Simulation summary

BaMgCu (space group P4/nmm) was studied in GGA-PBEsol, where its calculated band-gap energy equals 0.0 eV. Within GGA-PBEsol, NaLaCu₂I₆ (space group R3̄) (remark: doubtful) is found to have an electron band mass of 1.90 m_0. Within HSE06 hybrid DFT, BaFeS₂O₈ (space group P3̄m1) (+1.5% strain along the [0001] axis, no transverse cell relaxation) is found to have an average nearest-neighbor distance ⟨dNN⟩ of 1.644 Å, a minimum first-shell distance around Ba of 2.899 Å and a largest Ba–ligand distance in the first coordination shell of 3.050 Å. TaTiW2 (space group Fm-3m) was studied in vdW-DF2, where its volume equals 18 Å³/atom. Within HSE06 hybrid DFT, MnCo4Te6 (space group R-3) (-3% biaxial strain in the (0001) plane, other dimensions held) (remark: not the ground state; doubtful) is found to have a strain energy of 19.66 meV/atom and a half-trace of the in-plane stress tensor (compression negative) of -5.264 GPa. TiAlV₂Pd₁₂ (space group I4/mmm) was studied in MACE-MPA-0 (machine-learned potential), where its ΔEf equals -0.4 eV per atom. Within PET-OMat-S (machine-learned potential), Hf₈Ru₃Pd (space group P4/mmm) (remark: without LO-TO splitting) is found to have a maximum zone-center phonon frequency (no LO-TO splitting) of 175 cm⁻¹. Within revTPSS, Mg2Al (space group Cmcm) is found to have a calculated band-gap energy of 0.0 eV. RuAgPtNiAl₄ (space group Pmmm) was studied in GGA-PBEsol, where its volume equals 14 Å³/atom. Y₃CoScS₇ (space group P6₃) (lattice parameters set to Y₃CoAlS₇ values) was studied in PBEsol+DMFT (remark: doubtful: the run may have ended in a false, metastable or unconverged electronic or spin state), where its largest local d moment surviving at long times in the paramagnet equals 0.825 μB, its largest instantaneous d-shell magnetic moment equals 1.484 μB and its m*/m_band equals 2.075. BaTa₄C₆ (space group P4/mmm) ([110] axis strained uniaxially by +2%) was studied in r2SCAN meta-GGA, where its avg. transverse strain εT equals -0.856 %. HgTe (space group P6₃/mmc) (at 1 GPa) was studied in optPBE-vdW, where its mean density of states in a window of roughly ±0.2 eV centred on EF equals 0.618 states/eV per atom. Within GGA-PBEsol, Ba3Ag2Bi4 (space group C2/m) is found to have a bulk modulus B of 35 GPa. Cu₂CaSiTe₄ (space group I4̄2m) was studied in GGA-PBEsol, where its electron band mass equals 0.52 m_0. Within GGA-PBEsol, HfFePd6 (space group P4/mmm) (remark: not the ground state) is found to have a magnetization M of 0.5 μB per atom. GaAl₄N₅ (space group I4/m) ([100] axis strained uniaxially by -3%) was studied in HSE06 hybrid DFT, where its calculated Eg (direct) equals 5.384 eV, its direction-averaged hole mass mh (harmonic mean) equals 0.574 m_0, its strain energy equals 10.30 meV/atom and its σ_uniaxial (tensile > 0) equals -13.74 GPa. MnBAsO (space group Pmc2₁) was studied in TM, where its maximum site-projected spin moment equals 3.527 μB. Within PET-OMat-S (machine-learned potential), Ta4Mn3 (space group I4/mmm) is found to have a Voigt–Reuss–Hill shear modulus of 102.1 GPa, an E_VRH of 266.2 GPa, a second-order elastic constant C11 of 405.7 GPa, a second-order elastic constant C12 of 131.9 GPa, a second-order elastic constant C13 of 143.0 GPa and a second-order elastic constant C33 of 381.6 GPa. wadsleyite (Mg2SiO4) (space group Imma) was studied in HSE06 hybrid DFT, where its volume equals 10 Å³/atom. When it is measured, the volume is 9.61 Å³/atom (diffraction). MgCd4S4Te (space group R3m) (+2.4% uniaxial strain along [0001], other dimensions held) was studied in HISS, where its calculated Eg (direct) equals 1.042 eV, its strain energy equals 4.388 meV/atom and its σ_uniaxial (tensile > 0) equals 2.216 GPa. Within MACE-MPA-0 (machine-learned potential), WSi (space group P2₁3) is found to have a volume of 15 Å³/atom. Within r2SCAN meta-GGA, Ba₂NbO₄ (space group I4/mmm) is found to have a volume of 16 Å³/atom. SrPdAuAsSb (space group P4/nmm) was studied in r2SCAN meta-GGA, where its crystal density equals 8.514 g/cm^3, its average nearest-neighbor distance ⟨dNN⟩ equals 2.821 Å, its a equals 4.677 Å, its lattice parameter c equals 10.48 Å and its mean Au-site bond distance (CN = 5) equals 2.652 Å. Within HSE06 hybrid DFT, VGaS2 (space group R-3m) is found to have a calculated band-gap energy of 0.0 eV. Within r2SCAN meta-GGA, Pb4SnS5 (space group R-3m) is found to have a ΔEf of -0.6 eV per atom. SrHgF₄ (space group Cmcm) was studied in GGA-PBEsol, where its electron band mass equals 0.49 m_0. BaPd₂In₅ (space group Immm) was studied in PET-OMat-S (machine-learned potential), where its ΔEf equals -0.5 eV per atom. Cd₃STe₂ (space group Imm2) (ε_biax = -1% in the (001) plane) was studied in r2SCAN meta-GGA (remark: doubtful), where its direction-averaged hole mass mh (harmonic mean) equals 0.232 m_0. LaMoN₃ (space group P2₁/m) (ε_biax = +1% in the (001) plane) was studied in GAM, where its volume equals 17 Å³/atom. GdZnGa (space group P6₃/mmc) was studied in GGA-PBEsol, where its volume equals 20 Å³/atom. Within GGA-PBEsol, CdHgSSe (space group P3m1) (ε_biax = -0.8% in the (0001) plane) is found to have a strain energy of 1.027 meV/atom and a half-trace of the in-plane stress tensor (compression negative) of -0.693 GPa. Within WC, MgSc₃Se (space group Cmmm) is found to have a mean density of states in a window of roughly ±0.2 eV centred on EF of 0.849 states/eV per atom.